Simulation summary

Ni3Pd3SiAs2 (space group P-62m); DFT-r2SCAN; volume 13 Å3/atom
CsIn5S8 (space group C2/m); DFT-r2SCAN; total magnetic moment per atom 0.0 μB per atom
CsSrI3 (cesium strontium iodide) (space group Cmcm); r2SCAN+rVV10; volume 46 Å3/atom
Ca3YMg4 (space group Im-3m), without spin polarization; DFT-PBE; G 15 GPa; elastic modulus (E) 39 GPa
K3AgO (space group Pm-3m); DFT-HSE06; total magnetic moment per atom 0.0 μB per atom
BaS2O7 (barium disulfate) (space group Imm2); a learned potential; energy difference E(lowest other structure found) − E(crystal) with both relaxed by an ML potential instead of DFT -104 meV/atom
LiV4S8 (space group P63/mmc); DFT-PBEsol; ΔHf -1.1 eV atom⁻¹
K3PO4 (TKP) (space group I-42m); DFT-r2SCAN; total magnetic moment per atom 0.0 μB per atom
Bi2InS4Cl (space group C2/m); r2SCAN+rVV10; total magnetic moment per atom 0.0 μB per atom
Cs2LiPO4 (space group Cmc21), start: r²SCAN; G0W0@r2SCAN; lowest direct QP gap from one-shot GW starting from r2SCAN 7.65 eV; lowest direct bandgap relative to the fundamental bandgap (one-shot GW from r2SCAN) 0.00 eV
Ce4B7C9 (space group Pmm2); DFT-r2SCAN; total magnetic moment per atom 0.0 μB per atom
TiOBr (titanium(III) oxybromide) (space group Pmmn); r2SCAN+rVV10; total magnetic moment per atom 0.0 μB per atom
MnVO3 (space group Pna21); DFT-r2SCAN (remark: the magnetic order is undecided); total magnetic moment per atom 1.2 μB per atom
U2IrC2 (space group I4/mmm); DFT-r2SCAN; G 60 GPa; elastic modulus (E) 163 GPa
rhombohedral nickel subselenide; DFT-r2SCAN; crystal density 7.47 g/cm³; ΔE vs. competing phases -21 meV/atom; energy of cohesion 4.09 eV atom⁻¹; electronic density of states at the Fermi level N(EF) 0.43 per eV per atom; vs expt.: density 7.2 g/cm³ (rhombohedral, pycnometer)
Ba3Mn2O8 (space group R-3m); DFT-r2SCAN; crystal density 5.34 g/cm³; ΔE vs. competing phases -64 meV/atom; energy of cohesion 5.28 eV atom⁻¹; vs expt.: density 5.25 g/cm³
CaNi(SeO3)2 (space group P-1); r2SCAN+U; volume 15 Å3/atom
I2O5 (iodic anhydride) (space group P21/c); DFT-HSE06; calculated energy band gap 4.0 eV
NaFeF4 (sodium tetrafluoroferrate(III)) (space group P-3); DFT-PBE; total magnetic moment per atom 0.0 μB per atom
Li2BaMnV2O8 (space group P-3); r2SCAN+U; volume 12 Å3/atom; vs expt.: volume 12.64 Å³/atom (293 K, diffraction)
Na2LuSbTe4 (space group P2/m); r2SCAN+D3; ΔHf -1.0 eV atom⁻¹
Ir2MnAl (space group R-3m); DFT-r2SCAN; ΔHf -0.8 eV atom⁻¹
LiMnNiGe (space group F-43m); DFT-PBE; crystal density 6.43 g/cm³; energy of cohesion 3.67 eV atom⁻¹; electronic density of states at the Fermi level N(EF) 0.58 per eV per atom
BiTeI (bismuth tellurium iodide) (space group P3m1), gap: HSE06, wavelength: 589, thickness: 500; HSE06 (with PBE's spin-orbit coupling added); calculated difference between the minimum direct and fundamental band gaps including spin–orbit coupling 0.00 eV